Computed values

rutile VO2 (space group P42/mnm) | r²SCAN | volume per atom: 9.8 A^3/atom; vs experiment: volume = 9.77 Å³/atom (diffraction)
CoNbSi (space group F-43m) | revTPSS | volume per atom: 14.5 A^3/atom
Co4Ni5Pt (space group Amm2) | r²SCAN | volume per atom: 11.2 A^3/atom
WRhPt (space group I4mm) | GGA-PBEsol | volume per atom: 14.7 A^3/atom